First-principles data

SrIn2P2 [P63/mmc], +3% uniaxial strain along [0001] / HSE06@PBE / calculated Eg: 1.15 eV
CuPt-ordered InAlP₂, ε_biax = -3.6% in the (0001) plane / HSE06@PBE / calculated Eg: 1.59 eV [observed: Al0.5In0.5P (alloy, F-43m): smallest direct gap 2.69 eV (film, 5 K)]
wurtzite ZnTe [P63mc] / LDA / calculated Eg: 1.41 eV [observed: ZnTe (P63mc): band gap 2.3 eV (nanostructure, micro-photoluminescence of single nanowires at room temperature)]
TiGeO4 [P-421m], -1.5% biaxial strain in the (001) plane / PBE0 / calculated Eg: 3.95 eV
trigonal TaHf₃C₃Sn [P3m1, #156], pressure: 6 GPa / PBEsol / calculated Eg: 0.00 eV
monoclinic In₅GaAs₆ [Pm, #6] / PBEsol / calculated Eg: 0.00 eV
rhombohedral MgPbSSe [R3m, #160] / LDA / calculated Eg: 0.74 eV
trigonal Si₂CGe [P3m1, #156], +4.5% [11-20]/[1-100] shear strain / PBE / calculated Eg: 0.00 eV
cubic KLaTi₂O₆ [Fm-3m, #225] / HSE06 / calculated Eg: 3.24 eV
wurtzite GaN [P63mc] / HSE06 / calculated Eg: 3.23 eV [observed: band gap 3.4 eV (wurtzite, at Γ)]
rhombohedral InBe₄Au₃ [R3, #146] / PBE / calculated Eg: 0.00 eV
BiSbTe₃, freestanding sheet / PBE0@PBE / calculated Eg: 1.71 eV